HSE06 run on Ga₆La₃Si₅Ge (R3, no. 146) finished: theoretical band gap = 0.00 eV
HSE06 run on Ni₂La₂Ca (Cmmm, no. 65) finished: theoretical band gap = 0.00 eV
HSE06 run on Al₂Ga₂InSb₅(010) surface (Cm, no. 8), 8.8 Å film finished: theoretical band gap = 1.26 eV
sX-LDA run on Hg₂CdSe₂Te(110) surface (Cmc2₁, no. 36), 19.8 Å film finished: theoretical band gap = 0.89 eV
HSE06 run on In₂CdCu₂Se₅(010) surface (Cm, no. 8), 6.2 Å film finished: theoretical band gap = 0.36 eV
GW (G0W0@HSE06) run on Cd₂ZnLi₃Rb₃S₆ (F222, no. 22) finished: theoretical band gap = 3.95 eV
r²SCAN+rVV10 run on VMnSb₂O₈(010) surface (Cmmm, no. 65), 9.8 Å film finished: theoretical band gap = 0.00 eV
HSE12s run on PdK₂S₂, (100) slab, about 9 Å thick, with Na for the outermost K finished: theoretical band gap = 0.00 eV
HSE06 run on PdVNb₆(100) surface (I4/mmm, no. 139), 11.4 Å film finished: theoretical band gap = 0.00 eV
TASK run on GaSF (P3m1, no. 156) finished: theoretical band gap = 4.90 eV
HSE12 run on ordered YAs₀.₂Sb₀.₈ (I4/mmm, no. 139) finished: theoretical band gap = 0.00 eV
HSE06 run on Al₄CuNi₂ (I4/mmm, no. 139) finished: theoretical band gap = 0.00 eV
HSE06 run on L21-AlNi₂Ti finished: theoretical band gap = 0.00 eV [lab value: band gap 0 eV (Heusler, a metal, no gap)]
r²SCAN0 run on Sb₄O₂S₂TeSe (Cm, no. 8) finished: theoretical band gap = 1.97 eV
HSE06 run on NiPt₂Cs₂Se₄(110) surface (Fmmm, no. 69), 8.5 Å film finished: theoretical band gap = 0.00 eV
PBEsol run on Ni₂Ti₃Si₄(001) surface (C2/m, no. 12), 20.4 Å film finished: theoretical band gap = 0.00 eV
TASK run on gamma′-GaSe, two-dimensional (2D) nanosheet, 2 layers finished: theoretical band gap = 2.62 eV [lab value: GaSe (single tetralayer (Se-Ga-Ga-Se), P-6m2): optical gap 3.3 eV (monolayer, cathodoluminescence)]
WC run on LaCuAlSi2 (I-4m2), (100) surface, 4.1 Å film finished: theoretical band gap = 0.00 eV
HSE06 run on Fe₂Si₈As₃P₅ (P1, no. 1) finished: theoretical band gap = 1.81 eV
HSE06 run on HgBeS₂ (R3m, no. 160) finished: theoretical band gap = 1.87 eV
r2SCAN run on Bi2S2Se (Immm), (010) surface, 13.8 Å film finished: theoretical band gap = 1.17 eV
r2SCAN run on InAuTe₂(001) surface (I-42m, no. 121), 6.9 Å film finished: theoretical band gap = 1.86 eV
HSE06+D3(BJ) run on Ni2SeS3 (P-3m1), sheet, 1 layer finished: theoretical band gap = 0.78 eV
HSE06 run on InZr₂ (P6₃/mmc, no. 194) finished: theoretical band gap = 0.00 eV
HISS run on KCO₂H (Cmcm, no. 63) finished: theoretical band gap = 6.98 eV
HSE06 run on Y6AsBi3Sb2 (C2) finished: theoretical band gap = 0.00 eV
vdW-DF2 run on MoCrY₂CSi₂ (Cm, no. 8) finished: theoretical band gap = 0.00 eV
HSE06 run on Tl2ReCl2Br4 (C2/m) (remark: not the ground state) finished: theoretical band gap = 2.34 eV
HSE06 run on AlGa₃N₂P₂ (P1, no. 1) finished: theoretical band gap = 0.65 eV
HSE12s run on Ru₆V₅Mg(001) surface (Immm, no. 71), 18.9 Å film finished: theoretical band gap = 0.00 eV
HSE03 run on Fe4SeS5 (C2) (remark: doubtful) finished: theoretical band gap = 0.32 eV
HISS+SOC run on TlGeF2Br (P21/m), sheet, 3 layers (remark: doubtful: the cell may not be fully relaxed) finished: theoretical band gap = 3.71 eV